We ran PBEsol on rhombohedral Pt$_{2}$V$_{3}$Nb$_{3}$ (R32) and found that its atomic volume is 15.2 Å³ per atom. We ran rMS-RPBEl on tetragonal Pt$_{5}$SbSi (P4/mmm) and found that its atomic volume is 15.9 Å³ per atom. We ran PET-OMat-S (machine-learned potential) on tetragonal AlAg$_{4}$La$_{5}$ (P4/mmm) and found that its atomic volume is 28.0 Å³ per atom. We ran PBEsol on orthorhombic Al$_{4}$HgZnPt$_{10}$ (Immm) and found that its atomic volume is 14.8 Å³ per atom. We ran MACE-MPA-0 (machine-learned potential) on orthorhombic YSO (Cmce) and found that its atomic volume is 17.2 Å³ per atom. We ran SevenNet-0 (machine-learned potential) on trigonal ordered Hf$_{0.75}$Ti$_{0.25}$P (P3m1) and found that its atomic volume is 17.5 Å³ per atom. We ran r²SCAN on orthorhombic In$_{3}$S$_{4}$ (Cmmm) and found that its atomic volume is 22.7 Å³ per atom. As measured, In3S4 (Fd-3m) has a volume of 22.02 Å³/atom (diffraction). We ran r²SCAN on hexagonal GaMnTiC (P6$_{3}$mc) (remark: doubtful) and found that its atomic volume is 12.4 Å³ per atom. We ran SOGGA on monoclinic SnHgCu$_{2}$Se$_{3}$S (Cm) and found that its atomic volume is 23.0 Å³ per atom. We ran PBEsol on tetragonal PbZnCdGeAs$_{4}$ (I$\bar{4}$) and found that its atomic volume is 25.8 Å³ per atom. When tetragonal PdSrP (I4$_{1}$md) is calculated with PET-OMAD-S (machine-learned potential), the atomic volume is 21.1 Å³ per atom. We ran HSE06 on orthorhombic TiHf$_{2}$SiGe (Pmc2$_{1}$) and found that its atomic volume is 17.5 Å³ per atom. When tetragonal Al$_{5}$Ni$_{2}$Co$_{3}$ (P4/mmm) is calculated with EAM (force field), the atomic volume is 11.3 Å³ per atom. We ran PET-OMat-S (machine-learned potential) on Hf3ZrNi4Ga2Sb2 (C2) and found that its atomic volume is 18.0 Å³ per atom. We ran SevenNet-0 (machine-learned potential) on monoclinic Cu$_{2}$I$_{3}$ (Cc) and found that its atomic volume is 32.3 Å³ per atom. We ran PBEsol on orthorhombic WSi$_{3}$O$_{8}$ (C222) and found that its atomic volume is 9.6 Å³ per atom. When monoclinic PtTaSi (P2$_{1}$/m) is calculated with HSE06, the atomic volume is 15.3 Å³ per atom. When hexagonal NiMoP (P$\bar{6}$2m) is calculated with MACE-MPA-0 (machine-learned potential), the atomic volume is 12.0 Å³ per atom. In the lab, it shows a volume of 12.24 Å³/atom (diffraction). We ran PET-OMAD-S (machine-learned potential) on orthorhombic In$_{2}$Te (Cmcm) and found that its atomic volume is 30.1 Å³ per atom. When orthorhombic Zn$_{3}$Pt$_{4}$Mn (Pmmm) is calculated with PET-OMat-S (machine-learned potential), the atomic volume is 14.7 Å³ per atom. When monoclinic SnAuNi$_{4}$ (C2/m) is calculated with PET-OMat-S (machine-learned potential), the atomic volume is 13.4 Å³ per atom. We ran r2SCAN+D3(BJ) on monoclinic SiTe (silicon monotelluride) (C2) and found that its atomic volume is 30.7 Å³ per atom. We ran MACE-MPA-0 (machine-learned potential) on Gd2S3-type scandium(III) oxide (Pnma) and found that its atomic volume is 10.7 Å³ per atom. Experiment gives Sc2O3 (Ia-3) a volume of 11.96 Å³/atom (diffraction). We ran SevenNet-0 (machine-learned potential) on Be4FeRu3Si4 (Imm2) and found that its atomic volume is 11.1 Å³ per atom.